{"compound": "FeGa5Ta", "space_group": "P4/mmm, tetragonal", "method": "DFT (r2SCAN)", "volume [Å³/atom]": 15.1}
{"compound": "Co3Sn2", "space_group": "P4/mmm, tetragonal", "method": "DFT (PBEsol)", "largest spin moment on one atom [μB]": 1.633}
{"compound": "In4AlAs5", "space_group": "Cm", "system": "-1.5% biaxial strain in the (100) plane", "method": "DFT (r2SCAN)", "energy relative to the unstrained cell [meV/atom]": 4.633, "mean in-plane stress, positive in tension [GPa]": -1.821}
{"compound": "ordered In0.5Al0.5Te", "space_group": "I4/mcm, tetragonal", "method": "TPSS", "volume [Å³/atom]": 30.2}
{"compound": "Be2Hg2S3Te", "space_group": "P4mm, tetragonal", "method": "DFT (PBEsol)", "energy of formation [eV/atom]": -0.22}
{"compound": "CoAg3C6N6", "space_group": "P-31m", "method": "DFT (LDA)", "mean electron mass [m_e]": 1.50}
{"compound": "NiPdPtSi2", "space_group": "Pmc21, orthorhombic", "method": "DFT (r2SCAN)", "lattice constant a [Å]": 2.898, "lattice constant b [Å]": 6.833, "lattice constant c [Å]": 6.687, "density [g/cm³]": 10.44, "mean distance to the nearest neighbour [Å]": 2.403, "shortest distance from Si to its first shell of neighbours [Å]": 2.384}
{"compound": "Cu5Sn", "space_group": "R32, rhombohedral", "method": "mTASK", "density of states within about 0.2 eV of the Fermi level [states/eV per atom]": 0.251}
{"compound": "V3B2", "space_group": "P4/mbm", "method": "DFT (r2SCAN)", "refractive index at 589 nm": 3.581, "refractive index at 193 nm": 1.909}
{"compound": "CO2-III", "space_group": "Cmce", "method": "r²SCAN+D3(BJ)", "remark": "doubtful: two programs disagree under rVV10", "volume [Å³/atom]": 13.9, "measured": "CO2 (Pa-3): volume 14.82 Å³/atom (150 K, diffraction)"}
{"compound": "Y4C3", "space_group": "R-3m", "system": "at 4 GPa", "method": "DFT (PBEsol)", "volume [Å³/atom]": 17.9}
{"compound": "CoNi3Si4Ti4", "space_group": "Pm, monoclinic", "method": "MACE-MPA-0 (machine-learned potential)", "energy of formation [eV/atom]": -0.85}
{"compound": "hexagonal nickel nitride", "system": "ε_[11-20] = -2%, uniaxial", "method": "PET-MAD-S 1.6 (machine-learned potential)", "energy relative to the unstrained cell [meV/atom]": 2.306, "uniaxial stress, positive in tension [GPa]": -3.832}
{"compound": "C10H4Cl5NO2S", "space_group": "P-1, triclinic", "system": "ε_[001] = -3%, uniaxial", "method": "r²SCAN+D3(BJ)", "mean electron mass [m_e]": 3.96}
{"compound": "CoGa4IrSc2", "space_group": "Amm2, orthorhombic", "system": "under biaxial strain of -2% in the (001) plane", "method": "SevenNet-0 (machine-learned potential)", "volume [Å³/atom]": 16.1}
{"compound": "IrNi5TaTi", "space_group": "Pmm2, orthorhombic", "method": "DFT (PBEsol)", "remark": "without LO-TO splitting", "top optical phonon [cm-1]": 271}
{"compound": "Br6CsMnSc", "space_group": "P312, trigonal", "method": "MS1", "net moment [μB/atom]": 0.56}
{"compound": "Ag2ZnBr2I2", "space_group": "P1", "method": "DFT (r2SCAN)", "shear modulus (Hill average) [GPa]": 5.73, "Young's modulus (Hill average) [GPa]": 15.37, "Poisson's ratio (Hill average)": 0.342, "longitudinal speed of sound in a polycrystal [km/s]": 2.183, "transverse speed of sound in a polycrystal [km/s]": 1.070}
{"compound": "AlGaO3", "space_group": "R3c, rhombohedral", "method": "HSE06+BSE", "refractive index at 589 nm with excitons": 1.981}
{"compound": "FH5Rb2Sn", "space_group": "I4mm, tetragonal", "method": "DFT (PBEsol)", "volume [Å³/atom]": 16.9}
{"compound": "ordered ReSe0.75Te1.25", "space_group": "Cm, monoclinic", "method": "r²SCAN+rVV10", "mean distance from the Re site to its 6 nearest neighbours [Å]": 2.649}
{"compound": "PbTe2Zn", "space_group": "P4/mmm, tetragonal", "method": "MACE-MPA-0 (machine-learned potential)", "bulk modulus [GPa]": 40}
{"compound": "NaKIn2O2", "space_group": "Cm", "method": "hybrid DFT (HSE06)", "calculated band gap [eV]": 0.56}
{"compound": "Mo3NbS7Se", "space_group": "P3m1, trigonal", "method": "HSE06+D3(BJ)", "volume [Å³/atom]": 17.2}